Calculations on MoAs (P63/mmc) with r²SCAN+rVV10 yield an electronic density of states near the Fermi level (within about 0.2 eV) of 0.453 states/eV per atom. With DFT-PBE, we obtain for NbRu2Ir (Fm-3m) an electronic density of states near the Fermi level (within about 0.2 eV) of 2.057 states/eV per atom, a ⟨v$_F$⟩ of 2.309 10⁵ m/s, an orientationally averaged unscreened plasma frequency of 5.931 eV and a ρ × λ (directional average) of 5.253 10⁻¹⁶ Ω m². Calculations on PtNiGeSi (Pm) with r²SCAN+rVV10 yield an electronic density of states near the Fermi level (within about 0.2 eV) of 0.249 states/eV per atom. Calculations on Cu$_2$ZnSnO$_4$ (P4mm) with DFT (LDA) yield an electronic density of states near the Fermi level (within about 0.2 eV) of 0.313 states/eV per atom. Calculations on TaNbCo$_6$ (P$\bar{6}$m2) with DFT-PBE yield an electronic density of states near the Fermi level (within about 0.2 eV) of 0.950 states/eV per atom. With DFT-PBEsol, we obtain for Sr2CoVO6 (P4/mmm) (at 16 GPa) an electronic density of states near the Fermi level (within about 0.2 eV) of 0.388 states/eV per atom and a spin polarisation near the Fermi level of -65.88 %. Calculations on BaSrPCl (P4/mmm) with DFT-r2SCAN yield an electronic density of states near the Fermi level (within about 0.2 eV) of 0.058 states/eV per atom, a Hill-averaged shear modulus G$_H$ of 24.43 GPa, a Young's modulus E in the Hill approximation of 60.74 GPa, a C11 of 70.82 GPa, a C12 of 32.31 GPa and a C13 of 9.63 GPa. With DFT-PBEsol, we obtain for cubic perovskite SrNbO$_3$ (-2.25% biaxial strain in (110), no Poisson relaxation) an electronic density of states near the Fermi level (within about 0.2 eV) of 0.219 states/eV per atom, an E$_{strain}$ of 19.16 meV per atom and a mean in-plane stress (negative in compression) of -10.91 GPa. With LAK, we obtain for CsCl-type LiAu an electronic density of states near the Fermi level (within about 0.2 eV) of 0.205 states/eV per atom. Calculations on PbHgSe$_2$ (P$\bar{6}$m2) with DFT (LDA) yield an electronic density of states near the Fermi level (within about 0.2 eV) of 0.145 states/eV per atom. Calculations on SnHfGe$_2$ (R3m) with DFT-PBE yield an electronic density of states near the Fermi level (within about 0.2 eV) of 0.140 states/eV per atom. With WC, we obtain for TiNbAl$_6$ (C2/m) (+2% biaxial strain in (100), no Poisson relaxation) an electronic density of states near the Fermi level (within about 0.2 eV) of 0.348 states/eV per atom. Calculations on TaReS$_2$Te$_2$ (P$\bar{6}$m2) with DFT-PBE yield an electronic density of states near the Fermi level (within about 0.2 eV) of 1.036 states/eV per atom. With DFT-PBEsol, we obtain for Ti$_2$Nb$_2$VN$_5$ (I4mm) (biaxial ε$_∥$ = +2%, (100) plane) an electronic density of states near the Fermi level (within about 0.2 eV) of 0.521 states/eV per atom and a mean in-plane stress (negative in compression) of 9.893 GPa. With DFT-r2SCAN, we obtain for TaW$_2$N$_3$ (R32) (lattice fixed to that of TaNb$_2$N$_3$) an electronic density of states near the Fermi level (within about 0.2 eV) of 0.477 states/eV per atom. Calculations on NiAl$_2$ (I4/mmm) with DFT-r2SCAN yield an electronic density of states near the Fermi level (within about 0.2 eV) of 0.260 states/eV per atom and a ⟨v$_F$⟩ of 7.921 10⁵ m/s. With DFT-PBE, we obtain for TiNiAl$_2$ (Fm$\bar{3}$m) (at 4.5 gigapascals) an electronic density of states near the Fermi level (within about 0.2 eV) of 1.032 states/eV per atom and a ⟨v$_F$⟩ of 2.085 10⁵ m/s. With DFT-PBE, we obtain for MoW (Cmm2) an electronic density of states near the Fermi level (within about 0.2 eV) of 0.550 states/eV per atom. Calculations on WHfCN (R3m) with DFT-PBEsol yield an electronic density of states near the Fermi level (within about 0.2 eV) of 0.300 states/eV per atom and a ⟨v$_F$⟩ of 6.717 10⁵ m/s. With optB88-vdW, we obtain for CuSb$_2$GaSe$_5$ (P3m1) an electronic density of states near the Fermi level (within about 0.2 eV) of 0.225 states/eV per atom. With DFT-r2SCAN, we obtain for hcp Nb (P63/mmc) an electronic density of states near the Fermi level (within about 0.2 eV) of 1.317 states/eV per atom and a ⟨v$_F$⟩ of 5.129 10⁵ m/s. When unstrained GdGa (Cmcm) is measured, the ordered moment is 6.7 μB (for Gd, 3.6 K, neutron powder diffraction). Calculations on GdGa (Cmcm) (+1% biaxial strain in (001), no Poisson relaxation) with DFT-PBEsol yield an electronic density of states near the Fermi level (within about 0.2 eV) of 0.829 states/eV per atom, a ⟨v$_F$⟩ of 2.871 10⁵ m/s, a spin polarisation near the Fermi level of -2.57 %, a largest local spin magnetic moment μ$_{spin}$ of 6.918 Bohr magnetons, an E$_{strain}$ of 1.811 meV per atom and a mean in-plane stress (negative in compression) of 1.400 GPa. With DFT-r2SCAN, we obtain for NbTi$_3$C$_4$ (R$\bar{3}$m) an electronic density of states near the Fermi level (within about 0.2 eV) of 0.227 states/eV per atom. With DFT (LDA), we obtain for CeOTe (P3m1) (-1.6% biaxial strain in the (11-20) plane) (remark: doubtful) an electronic density of states near the Fermi level (within about 0.2 eV) of 0.743 states/eV per atom and a spin polarisation near the Fermi level of 16.70 %.